Calculated properties

Task: estimate the r2SCAN+rVV10 result for ordered Mg0.8Cd0.2Te [#156].
Answer: mean atomic volume 34 A^3/atom

When FeO2H (Cmcm) is measured, the volume is 9.26 Å³/atom (diffraction).
Q: What does r2SCAN+U give for lepidocrocite (FeO2H) [Cmcm]?
A: The mean atomic volume is 9 A^3/atom.

Q: What does r2SCAN0 give for BaSr23Zr4O32 [Cmmm]?
A: The mean atomic volume is 17 A^3/atom.

Q: What does r2SCAN+rVV10 give for AcSeBr [P21/c]?
A: The mean atomic volume is 36 A^3/atom.

Q: What does DFT-r2SCAN give for NbSi [#63]?
A: The mean atomic volume is 15 A^3/atom.

Q: What does HSE06+D3 give for Sb3Te2S [#164]?
A: The mean atomic volume is 28 A^3/atom.

Q: What does DFT-r2SCAN give for YAgAl2 [Cmcm]?
A: The mean atomic volume is 20 A^3/atom.

Q: What does DFT-r2SCAN give for Ti6Pt7Al16 [#225]?
A: The mean atomic volume is 16 A^3/atom.

Q: What does r2SCAN+rVV10 give for Pb15RhTe24 [#1]?
A: The mean atomic volume is 33 A^3/atom.

Q: What does DFT-r2SCAN give for Cd2GeTe4 [I-4]?
A: The mean atomic volume is 34 A^3/atom.

Q: What does DFT-r2SCAN give for ordered ZnTe0.2Se0.8 [#160]?
A: The mean atomic volume is 24 A^3/atom.

Task: estimate the r2SCAN+U result for BeNi7Al16O32 [#8].
Answer: mean atomic volume 9 A^3/atom

Q: What does DFT-r2SCAN give for Fe7Ni5 [P4/mmm]?
A: The mean atomic volume is 11 A^3/atom.

Task: estimate the DFT-r2SCAN result for Rh6AuIn5 [#65].
Answer: mean atomic volume 16 A^3/atom

Q: What does DFT-r2SCAN give for Ba5BeIr4O18 [#1]?
A: The mean atomic volume is 15 A^3/atom.

Task: estimate the DFT-r2SCAN result for SmOF [R-3m].
Answer: mean atomic volume 14 A^3/atom

Task: estimate the r2SCAN+rVV10 result for In4Se3S2 [#12].
Answer: mean atomic volume 26 A^3/atom

Task: estimate the r2SCAN+rVV10 result for CaGa2I6 [#146].
Answer: mean atomic volume 40 A^3/atom

Q: What does r2SCAN+rVV10 give for Cs2Ba2(CO3)3 [#199]?
A: The mean atomic volume is 17 A^3/atom.

Q: What does DFT-r2SCAN give for Hf6Zr3N [#36]?
A: The mean atomic volume is 21 A^3/atom.

Q: What does r2SCANh give for Cu2InBS4 [I-4]?
A: The mean atomic volume is 17 A^3/atom.

Q: What does r2SCAN+rVV10 give for CuScSeS [#156]?
A: The mean atomic volume is 19 A^3/atom.

Q: What does DFT-r2SCAN give for Sc2Nb3Si3 [#38]?
A: The mean atomic volume is 17 A^3/atom.

Q: What does r2SCAN+U give for CaNi7Ge12O32 [#8]?
A: The mean atomic volume is 10 A^3/atom.

Task: estimate the DFT-r2SCAN result for gamma′-Cu3Al.
Answer: mean atomic volume 12 A^3/atom

Task: estimate the r2SCAN+rVV10 result for ordered In0.75Ga0.25Bi [#215].
Answer: mean atomic volume 36 A^3/atom

In experiments on SnTe (Fm-3m), the volume is 31.55 Å³/atom (diffraction).
Task: estimate the optB86b-vdW result for SnTe (tin telluride) [#63].
Answer: mean atomic volume 32 A^3/atom

Q: What does DFT-HSE06 give for Zr7GeMo4O16(PO4)8 [P1]?
A: The mean atomic volume is 15 A^3/atom.

Task: estimate the DFT-r2SCAN result for IrV3O9 [#15].
Answer: mean atomic volume 15 A^3/atom

Task: estimate the DFT-r2SCAN result for Ta3Al2C [#213].
Answer: mean atomic volume 15 A^3/atom

Task: estimate the DFT-r2SCAN result for TaSb3O7 [#20].
Answer: mean atomic volume 15 A^3/atom

Task: estimate the optB86b-vdW result for Nb2Te [#129].
Answer: mean atomic volume 21 A^3/atom